DFT results

We ran r2SCAN+D3(BJ) on a sheet of 3R-MoS2 (space group R3m) (2 layers) (remark: doubtful) and found that its valence band maximum below the vacuum level is 5.59 eV. In experiments on MoS2 (2H monolayer, P63/mmc), the ionisation energy is 6.02 eV (monolayer, UPS).